PBEsol run on fergusonite lanthanum orthoniobate, +0.5% (010) biaxial strain finished: ΔE vs. the undeformed cell = 0.520 meV atom⁻¹, average in-plane stress (tensile positive) = 1.325 GPa
PBE+U run on CsVTeO₆ (Imma) finished: ΔHf = -1.98 eV/atom
PET-MAD-S 1.6 (machine-learned potential) run on HfTiSi₂O₈ (Pm), -3% (001) biaxial strain finished: ΔE vs. the undeformed cell = 22.40 meV atom⁻¹, average in-plane stress (tensile positive) = -12.64 GPa
r2SCAN run on Hf3Ti2MoN6 (Pm), -2.4% biaxial strain in the (010) plane finished: longest N–neighbour distance in the first coordination sphere = 2.252 Å, strain perpendicular to the (010) plane = 1.721 %
r2SCAN run on LuTiSi₂O₇ (C2/c) (remark: doubtful) finished: mh* (harmonic average over directions) = 6.926 m₀
PBE run on B2 ScCd finished: V/N = 22.3 Å^3/atom
PBE+D3(BJ) run on WMoSe₄ (Pmmn), +0.5% (010) biaxial strain finished: calculated lowest direct band-gap energy E_dir = 1.093 eV; vs observed: unstrained WMoSe4 (alloy, P63/mmc): smallest direct gap = 1.56 eV (optical absorption at room temperature)
BLYP run on Mg₄SSe₂Te (Cm) finished: ΔHf = -1.38 eV/atom
PET-OMat-S (machine-learned potential) run on Sn₂ZnS₂Se (Imm2) finished: softest optical mode frequency at q = 0 (negative if unstable) = 43.99 cm^-1
r2SCAN+rVV10 run on Ge₃Bi₂Te₆ (R3m), (0001) in-plane biaxial strain of +1%, no out-of-plane cell relaxation finished: mean NN distance = 2.950 Å, shortest center-to-vertex distance in the Te coordination polyhedron = 2.828 Å, longest Te–neighbour distance in the first coordination sphere = 3.306 Å
PBE run on Li2AgAlN2 (Pmn21), at 6 GPa finished: unit cell dimension a = 3.166 Å, b-axis length = 8.100 Å, c lattice constant = 4.757 Å, volumetric mass density = 4.812 g/cm3, mean NN distance = 1.964 Å, shortest center-to-vertex distance in the Ag coordination polyhedron = 2.304 Å
PBEsol run on SnHfSi₂O₈ (Imm2), +0.8% (001) biaxial strain finished: mh* (harmonic average over directions) = 1.619 m₀, ΔE vs. the undeformed cell = 1.206 meV atom⁻¹, average in-plane stress (tensile positive) = 2.764 GPa
PBEsol+D3 run on Sr₃PbF₈ (Pm3̄m) (remark: without LO-TO splitting) finished: highest optical phonon frequency at Γ = 367 cm^-1
SevenNet-l3i5 (machine-learned potential) run on K₅AgSe₃ (P6̄2m) finished: C44 = 1.82 GPa, ν_VRH = 0.381
LDA run on TaW3S2Se6 (Pm) finished: near-Fermi-level density of states (DOS, window half-width ≈ 0.4 eV) = 0.246 states/eV per atom
PBEsol run on TaNbVN₃ (P6̄), (112̄0) in-plane biaxial strain of +3%, no out-of-plane cell relaxation (remark: doubtful) finished: near-Fermi-level density of states (DOS, window half-width ≈ 0.2 eV) = 0.217 states/eV per atom
PBEsol run on Sr₃Zr₂O₇ (I4/mmm), constrained to the Sr₃Ru₂O₇ lattice finished: calculated lowest direct band-gap energy E_dir = 3.460 eV
rev-vdW-DF2 run on SnC₁₁ (P6̄m2) finished: near-Fermi-level density of states (DOS, window half-width ≈ 0.4 eV) = 0.077 states/eV per atom
r2SCAN run on Ti₄AlN₃ MAX phase finished: calculated bandgap energy = 0.00 eV; vs observed: band gap = 0 eV (a metal, no gap)
r2SCAN run on AgCoAsO₄ (P2₁/c) finished: maximum atom-resolved spin moment = 2.660 Bohr magnetons
PBEsol run on Nb₃VC₂N₂ (Cm) finished: unit cell dimension a = 7.527 Å, b-axis length = 2.943 Å, c lattice constant = 7.582 Å, volumetric mass density = 7.585 g/cm3, mean NN distance = 2.145 Å, lattice angle β of the conventional cell = 95.59 °
PET-OMAD-S (machine-learned potential) run on Nb3AsP2 (Cm), Cm order with 42% unlike pairs finished: isotropic shear modulus μ (Hill approximation) = 88.10 GPa, modulus of elasticity (Hill average) = 225.4 GPa, ν_VRH = 0.279, longitudinal sound velocity vl (polycrystalline) = 6.348 km s⁻¹, isotropic aggregate VS = 3.513 km s⁻¹, Debye temperature from elastic constants = 461.3 K
PET-OMat-S (machine-learned potential) run on LaRh₃ (R3̄m), at 9 gigapascals finished: V/N = 17.4 Å^3/atom; vs observed: LaRh3 (R-3m) at ambient pressure: volume = 18.06 Å³/atom (diffraction)
PBEsol run on MoPt (P6̄m2), -2% (0001) biaxial strain finished: V/N = 14.6 Å^3/atom
MACE-MPA-0 (machine-learned potential) run on thortveitite-type YDS, uniaxial strain ε = +1.6% along [001] finished: V/N = 13.5 Å^3/atom; vs observed: unstrained Y2Si2O7 (C2/m): volume = 12.92 Å³/atom (280 K, diffraction)
r2SCAN run on BaSc₂ZrO₆ (R32) finished: ΔHf = -3.47 eV/atom
PBE run on Na2H2BiI (Pm) finished: ΔHf = -0.37 eV/atom
LDA run on Al8P3As5 (Amm2), on the lattice of Ga8P3As5 finished: mh* (harmonic average over directions) = 0.299 m₀
GLLB-SC run on SbI3 (P-31m) finished: calculated bandgap energy = 2.76 eV; vs observed: SbI3 (R-3): band gap = 2.2 eV
PBEsol run on nickel (I4/mmm) (remark: doubtful) finished: near-Fermi-level density of states (DOS, window half-width ≈ 0.4 eV) = 2.112 states/eV per atom
PBE run on Mn₄GaP₈ (I4₁/a) finished: calculated lowest unoccupied minus highest occupied band energy on the Brillouin-zone sampling grid (can exceed the band gap, 0 if smaller than 0.1 eV) = 0.00 eV
PBE run on CdScInO₄ (R3m), uniaxial strain ε = -1.5% along [0001] (remark: doubtful) finished: mh* (harmonic average over directions) = 2.423 m₀